We ran PBEsol on SbBiCl4I4 (space group Pmmm) and found that its electronic density of states near the Fermi level (within about 0.2 eV) is 0.684 states/eV per atom.
When SrSi₂ (space group R3̄m, rhombohedral) (on the lattice of CaSi2) is calculated with PBEsol, the electronic density of states near the Fermi level (within about 0.2 eV) is 0.237 states/eV per atom and the mean Fermi velocity ⟨v_F⟩ is 4.593 10⁵ m/s.
When CoAgSi₂ (space group Pmn2₁, orthorhombic) (on the lattice of CoAgGe2) is calculated with PBEsol, the electronic density of states near the Fermi level (within about 0.2 eV) is 0.424 states/eV per atom.
When NbW₂ (space group Fmmm, orthorhombic) is calculated with PBEsol, the electronic density of states near the Fermi level (within about 0.2 eV) is 0.443 states/eV per atom and the mean Fermi velocity ⟨v_F⟩ is 8.313 10⁵ m/s.
When TiMo (space group Cmmm, orthorhombic) is calculated with r²SCAN, the electronic density of states near the Fermi level (within about 0.2 eV) is 1.125 states/eV per atom and the mean Fermi velocity ⟨v_F⟩ is 4.563 10⁵ m/s.
When PdPtCo₂O₄ (space group C2/m, monoclinic) (+2% biaxial strain in the (010) plane, other dimensions held) is calculated with vdW-DF-cx, the electronic density of states near the Fermi level (within about 0.2 eV) is 0.229 states/eV per atom.
When AuSn8Sb (space group C222) (+2.25% biaxial strain in the (001) plane) is calculated with PBE, the electronic density of states near the Fermi level (within about 0.2 eV) is 0.488 states/eV per atom, the energy difference ΔE with respect to the unstrained lattice is 5.241 meV atom⁻¹ and the mean in-plane stress σ_∥ (positive = tensile) is 1.277 GPa.
We ran r²SCAN on TaNb₂WRu₂ (space group P4mm, tetragonal) (+0.75% biaxial strain in the (110) plane) and found that its electronic density of states near the Fermi level (within about 0.2 eV) is 0.825 states/eV per atom, its energy difference ΔE with respect to the unstrained lattice is 1.887 meV atom⁻¹ and its mean in-plane stress σ_∥ (positive = tensile) is 2.671 GPa.
When AuBe5-type ZrCu₅ is calculated with r2SCAN+rVV10, the electronic density of states near the Fermi level (within about 0.2 eV) is 0.533 states/eV per atom.
When B2 AlRu is calculated with rSCAN, the electronic density of states near the Fermi level (within about 0.2 eV) is 0.783 states/eV per atom and the mean Fermi velocity ⟨v_F⟩ is 5.650 10⁵ m/s.
When Zr2AlC MAX phase (space group P63/mmc) is calculated with r²SCAN, the electronic density of states near the Fermi level (within about 0.2 eV) is 0.296 states/eV per atom.
When TaNbW₂C₄ (space group P2/m, monoclinic) (+1% biaxial strain in the (100) plane, other dimensions held) is calculated with PBE, the electronic density of states near the Fermi level (within about 0.2 eV) is 0.426 states/eV per atom, the energy difference ΔE with respect to the unstrained lattice is 5.033 meV atom⁻¹ and the mean in-plane stress σ_∥ (positive = tensile) is 7.427 GPa.
When CrTiN₂ (space group P6₃/mmc, hexagonal) is calculated with r²SCAN (remark: doubtful), the electronic density of states near the Fermi level (within about 0.2 eV) is 0.117 states/eV per atom and the spin polarisation of the electronic states near the Fermi level is 14.92 %.
We ran PBEsol on CsCl-type TiPt (at 9 GPa) and found that its electronic density of states near the Fermi level (within about 0.2 eV) is 1.334 states/eV per atom and its mean Fermi velocity ⟨v_F⟩ is 4.156 10⁵ m/s.
When PtAu (space group P6̄m2, hexagonal) (-1% uniaxial strain along [0001]) is calculated with WC, the electronic density of states near the Fermi level (within about 0.2 eV) is 0.535 states/eV per atom and the mean Fermi velocity ⟨v_F⟩ is 6.950 10⁵ m/s.
We ran LDA on CoAuCuIn (space group F-43m) (-3.6% biaxial strain in the (110) plane) and found that its electronic density of states near the Fermi level (within about 0.2 eV) is 0.650 states/eV per atom, its mean Fermi velocity ⟨v_F⟩ is 4.664 10⁵ m/s, its spin polarisation of the electronic states near the Fermi level is -13.58 %, its maximum spin magnetic moment on a single atom is 0.299 Bohr magnetons and its energy difference ΔE with respect to the unstrained lattice is 38.93 meV atom⁻¹.
We ran PBEsol on LiCuB2Si2 (space group P-3m1) and found that its electronic density of states near the Fermi level (within about 0.2 eV) is 0.153 states/eV per atom.
We ran PBEsol on Cs₂AgF₄ (space group I4/mmm, tetragonal) (remark: doubtful: a missing or small moment may come from starting with too little spin, or none) and found that its electronic density of states near the Fermi level (within about 0.2 eV) is 0.476 states/eV per atom.
When TiN (+0.8% uniaxial strain along [111]) is calculated with PBEsol, the electronic density of states near the Fermi level (within about 0.2 eV) is 0.408 states/eV per atom, the mean Fermi velocity ⟨v_F⟩ is 7.223 10⁵ m/s, the energy difference ΔE with respect to the unstrained lattice is 0.731 meV atom⁻¹ and the uniaxial stress (+ tensile, − compressive) is 3.451 GPa.
We ran TPSS on GaAlNSb (space group R3m) (remark: doubtful) and found that its electronic density of states near the Fermi level (within about 0.2 eV) is 0.246 states/eV per atom and its mean Fermi velocity ⟨v_F⟩ is 8.928 10⁵ m/s.
When GeSiCSn (space group Cm) (at 10 GPa) is calculated with PBEsol, the electronic density of states near the Fermi level (within about 0.2 eV) is 0.319 states/eV per atom.
We ran PBE on α-AuSe (space group C2/m) (started as C2/m (form 2)) and found that its electronic density of states near the Fermi level (within about 0.2 eV) is 0.170 states/eV per atom.
When MoVS2Se2 (space group P3m1) (+1.2% biaxial strain in the (0001) plane) is calculated with LDA (remark: doubtful: the average over energy may be far from the value at the Fermi level itself, and can even change the other way), the electronic density of states near the Fermi level (within about 0.2 eV) is 0.375 states/eV per atom and the spin polarisation of the electronic states near the Fermi level is -34.26 %.
We ran PBEsol on Zr₂NTe (space group P4/mmm, tetragonal) and found that its electronic density of states near the Fermi level (within about 0.2 eV) is 0.761 states/eV per atom and its mean Fermi velocity ⟨v_F⟩ is 5.770 10⁵ m/s.
We ran PBE on TaRu₂Al (space group P4/mmm, tetragonal) and found that its electronic density of states near the Fermi level (within about 0.2 eV) is 0.239 states/eV per atom, its mean Fermi velocity ⟨v_F⟩ is 4.530 10⁵ m/s, its shear modulus (VRH average) is 120.2 GPa, its VRH Young's modulus is 306.9 GPa, its elastic constant C11 is 396.4 GPa and its elastic constant C12 is 148.2 GPa.
We ran PBEsol on La2CoSnO6 (space group Fm-3m) and found that its electronic density of states near the Fermi level (within about 0.2 eV) is 0.603 states/eV per atom, its spin polarisation of the electronic states near the Fermi level is -92.54 % and its maximum spin magnetic moment on a single atom is 2.474 Bohr magnetons.
We ran r²SCAN on 1H-CaAlSi (space group P6̄m2, hexagonal) (+1.5% biaxial strain in the (0001) plane) and found that its electronic density of states near the Fermi level (within about 0.2 eV) is 0.316 states/eV per atom, its mean Fermi velocity ⟨v_F⟩ is 6.986 10⁵ m/s, its energy difference ΔE with respect to the unstrained lattice is 5.975 meV atom⁻¹ and its mean in-plane stress σ_∥ (positive = tensile) is 2.955 GPa.
Experimentally, FeAl (Pm-3m) has an ordered moment of 0 μB (for Fe). When FeAl (space group Pm-3m) is calculated with WC, the electronic density of states near the Fermi level (within about 0.2 eV) is 1.062 states/eV per atom, the mean Fermi velocity ⟨v_F⟩ is 3.203 10⁵ m/s, the spin polarisation of the electronic states near the Fermi level is -74.72 % and the maximum spin magnetic moment on a single atom is 0.726 Bohr magnetons.
We ran PBEsol on HfNbN2 (space group P4/mmm) (+2% uniaxial strain along [100], other dimensions held) and found that its electronic density of states near the Fermi level (within about 0.2 eV) is 0.438 states/eV per atom and its uniaxial stress (+ tensile, − compressive) is 9.156 GPa.
We ran PBE on Zr3Mn3Bi2 (space group R32) and found that its electronic density of states near the Fermi level (within about 0.2 eV) is 1.061 states/eV per atom, its spin polarisation of the electronic states near the Fermi level is -22.63 % and its maximum spin magnetic moment on a single atom is 2.735 Bohr magnetons.
We ran r²SCAN on MnP-type IrSi (space group Pnma, orthorhombic) and found that its electronic density of states near the Fermi level (within about 0.2 eV) is 0.346 states/eV per atom.
When PdNi₃ (space group P4/mmm, tetragonal) (-2.4% uniaxial strain along [110]) is calculated with PBE, the electronic density of states near the Fermi level (within about 0.2 eV) is 1.713 states/eV per atom, the spin polarisation of the electronic states near the Fermi level is -78.15 %, the maximum spin magnetic moment on a single atom is 0.747 Bohr magnetons, the energy difference ΔE with respect to the unstrained lattice is 3.188 meV atom⁻¹ and the uniaxial stress (+ tensile, − compressive) is -3.417 GPa.